Simulation summary

intermetallic PdNi (Pm-3m, #221); DFT-HSE06; net magnetic moment μ: 0.64 Bohr magnetons per atom
Co3Ag2Sn (C2/m); BEEF-vdW; net magnetic moment μ: 0.86 Bohr magnetons per atom
Zr3V3SiAs2 (P-62m), on the lattice of Zr3Ti3SiAs2; AM05; net magnetic moment μ: 0.36 Bohr magnetons per atom
intermetallic MnFe3 (Pm-3m, #221); DFT-PBEsol (remark: doubtful); net magnetic moment μ: 0.00 Bohr magnetons per atom
intermetallic Ca2NiPd (Fm-3m, #225), cell parameters taken from Ca2PtPd; TPSS (remark: doubtful); net magnetic moment μ: 0.00 Bohr magnetons per atom
MnRhBi (F-43m); AM05; net magnetic moment μ: 1.21 Bohr magnetons per atom
rutile MoO2 (P42/mnm), +1.2% shear strain between [110] and [001]; DFT-PBEsol; net magnetic moment μ: 0.62 Bohr magnetons per atom
Cs2LiMoF6 (Fm-3m); DFT-HSE06; net magnetic moment μ: 0.30 Bohr magnetons per atom
SrMoF6 (strontium molybdenum fluoride) (C2/m, #12), biaxial ε∥ = +0.75%, (100) plane; DFT-PBEsol; net magnetic moment μ: 0.25 Bohr magnetons per atom
intermetallic VPt3 (Pm-3m, #221), -2% uniaxial deformation along [111]; MN15-L (remark: doubtful); net magnetic moment μ: 0.36 Bohr magnetons per atom; vs expt.: unstrained VPt3 (Pm-3m): saturation moment per atom = 0.025 μB (4.2 K, high-field magnetization to 150 kOe)
1T-manganese diselenide (P-3m1, #164), biaxial ε∥ = +1.5%, (0001) plane; MS-PBEl; net magnetic moment μ: 1.01 Bohr magnetons per atom; vs expt.: MnSe2 (P-3m1): saturation moment per atom = 1.3 μB (monolayer, film, approximate, MBE-grown on GaSe-seeded GaAs)
K2InCoO4 (potassium indium cobalt oxide) (Cm, #8); DFT-HSE06; net magnetic moment μ: 0.00 Bohr magnetons per atom
Ba2LaRuO6 (barium lanthanum ruthenium oxide) (R-3, #148), +2% uniaxial deformation along [11-20]; optB88-vdW (remark: not the ground state); net magnetic moment μ: 0.30 Bohr magnetons per atom
BaMn2Sb2 (barium manganese antimonide) (Fmmm, #69); DFT-PBEsol; net magnetic moment μ: 1.48 Bohr magnetons per atom
Co8Al3C (P422), on the lattice of W8Al3C; AM05; net magnetic moment μ: 0.91 Bohr magnetons per atom
Na2MnSnS4 (I-4), +3% biaxial strain in the (001) plane, other dimensions held; SCAN+rVV10; net magnetic moment μ: 0.00 Bohr magnetons per atom